DFT results

DFT-r2SCAN predicts that L10 CuAu has a bulk modulus of 158 GPa. Experimentally, CuAu (alloy, Fm-3m) has a bulk modulus of 163 GPa ((C11+2C12)/3 from measured elastic constants). G₀W₀@r2SCAN predicts that θ-aluminum(III) oxide has a calculated lowest direct energy gap at the G0W0 level including spin–orbit interaction of 8.44 eV and a calculated E_g,dir − E_g (G0W0+SOC) of 0.37 eV. r2SCAN+rVV10 predicts that SiAs4S8 (F-43m) has a formation enthalpy of -0.23 eV atom⁻¹. r2SCAN+DMFT at 600 K gives ScTi2N3 (Immm) a proportion of states on the magnetic ions at the poorer edge of the DMFT band gap, defined as 0 if the gap is absent or set by a broad band of 0.00 %. r2SCAN+U+rVV10 gives cyanochroite (K2Cu(SO4)2·6H2O) a modulus of elasticity in shear of 12 GPa and an E of 32 GPa. r2SCAN+rVV10 predicts that the (01-18) face of Bi8S3 (R-3m) has a specific surface energy of 0.51 J/m2. DFT-r2SCAN predicts that Sr4Zn3Ga (Pmm2) has a formation enthalpy of -0.26 eV atom⁻¹. DFT-HSE06 gives AgVCl5 (C2/c) a formation enthalpy of -1.13 eV atom⁻¹. PBEsol+Gutzwiller gives Sr2NiNbO6 (I4/m) (bands: pbesol) a mass enhancement in the Gutzwiller approximation of 1.27, a Sommerfeld constant per mole of formula units from the Gutzwiller method of 11.0 mJ/(mol K²) and an RMS local magnetic moment along one axis on the most magnetic site (Gutzwiller approximation) of 1.235 μB. DFT-r2SCAN predicts that AlAsO4 (aluminum orthoarsenate) (I-4) has a theoretical density of 2.82 g/cc, an energy above the convex hull of competing phases of 13 meV atom⁻¹ and a cohesion energy of 5.13 eV atom⁻¹. In experiments on AlAsO4 (P3121), the density is 3.25 g/cm³. DFT-r2SCAN predicts that the (21-31) surface of Li2Sn(OH)6 (P-31m) (remark: perhaps lowered by a distortion) has a specific surface energy of 0.17 J/m2. DFT-r2SCAN predicts that HfZr2C2 (C2/c) has a bulk modulus of 170 GPa.